Formula; Symmetry; System; Theory; Result; experiment
tetragonal LaYAl2O6; P4/mmm; -; GW (G0W0 from HSE06); calculated direct band gap 5.556 eV; -
inverse perovskite Sr3GeO; Pnma; -; GLLB-SC; calculated direct band gap 1.262 eV; -
orthorhombic SrPbHf2O6; Imm2; +1.5% equibiaxial strain in (100); HSE06; "calculated direct band gap 4.974 eV; median ħω of optical transitions 8.832 eV; energy relative to the unstrained structure 5.890 meV per atom; ⟨σ∥⟩ (tension positive) 4.715 GPa"; -
rhombohedral PbLa2ZrO6; R32; -; GW (G0W0 from PBE); calculated direct band gap 2.514 eV; -
cubic Rn; Fm-3m; -; HSE12; "calculated direct band gap 6.256 eV; hole effective mass (harmonic mean over directions) 1.145 m_e"; -
scheelite-type ScVO4; -; -; SCAN; calculated direct band gap 2.689 eV; ScVO4 (I41/amd): optical gap 3.49 eV (77 K, lowest band of the luminescence excitation spectrum)
hexagonal BaNiO3; P63mc; (10-10) biaxial strain, ε∥ = +2%, ε⊥ = 0; GGA-PBEsol; calculated direct band gap 1.251 eV; -
K2GeI4; I4/mmm; -; evGW0@r²SCAN; calculated direct band gap 1.522 eV; -
InAl3Sb2As2; R3m; -1.5% biaxial strain in the (0001) plane; HSE06; "calculated direct band gap 0.367 eV; energy relative to the unstrained structure 4.940 meV per atom; ⟨σ∥⟩ (tension positive) -2.027 GPa"; -
Y2HfO5; Cmcm; +2.4% biaxial strain in the (001) plane; PBE0@PBE; calculated direct band gap 6.512 eV; -
triclinic C4H4AlI3N2; P-1; at the lattice parameters of C4H4GaI3N2; optPBE-vdW; calculated direct band gap 2.053 eV; -
monoclinic Ti2Pt2S3Se5; Pm; -; HSE06; calculated direct band gap 0.525 eV; -
CdP2; Pna21; at 4 GPa; TASK; calculated direct band gap 2.511 eV; CdP2 (P43212) at ambient pressure: band gap 2.02 eV (single crystal, 293 K)
C3H9ClSi; P21/m; +1.8% shear strain between [001] and [010]; r²SCAN+D3(BJ); calculated direct band gap 6.474 eV; -
monoclinic AlSBr; P21/m; -; r²SCAN+D3(BJ); calculated direct band gap 3.523 eV; -
orthorhombic Ga2AlB2N5; Imm2; +5.4% [010]/[001] shear strain; TM; calculated direct band gap 2.871 eV; -
Ca2CdPBi; Cmc21; -1.5% uniaxial strain along [100]; evGW@r²SCAN; calculated direct band gap 1.098 eV; -
trigonal Na2ThSb2; P-3m1; -; HSE06; "calculated direct band gap 1.609 eV; Hill shear modulus 21.94 GPa; VRH Young's modulus 55.08 GPa; elastic modulus C11 73.06 GPa; elastic modulus C12 24.24 GPa; elastic modulus C13 23.85 GPa"; -
LaI3; -; 2D sheet; HISS; calculated direct band gap 3.310 eV; -
beta-Li3PO4; -; -; TPSSh; calculated direct band gap 7.432 eV; Li3PO4 (Pnma): optical gap 8.37 eV (single crystal, 78 K, optical absorption edge at K = 100 cm-1)
orthorhombic C2HCl5; Pnma; external pressure of 1.5 GPa; LC-ωPBE; calculated direct band gap 12.25 eV; -
C16H12O2S9; P-1; -; LDA; calculated direct band gap 0.940 eV; -
rhombohedral Ca3SO6; R-3; -; GGA-PBEsol; calculated direct band gap 4.018 eV; -
monoclinic C10H6Ga2F4N4; C2/m; -; HSE06+D3(BJ); calculated direct band gap 5.027 eV; -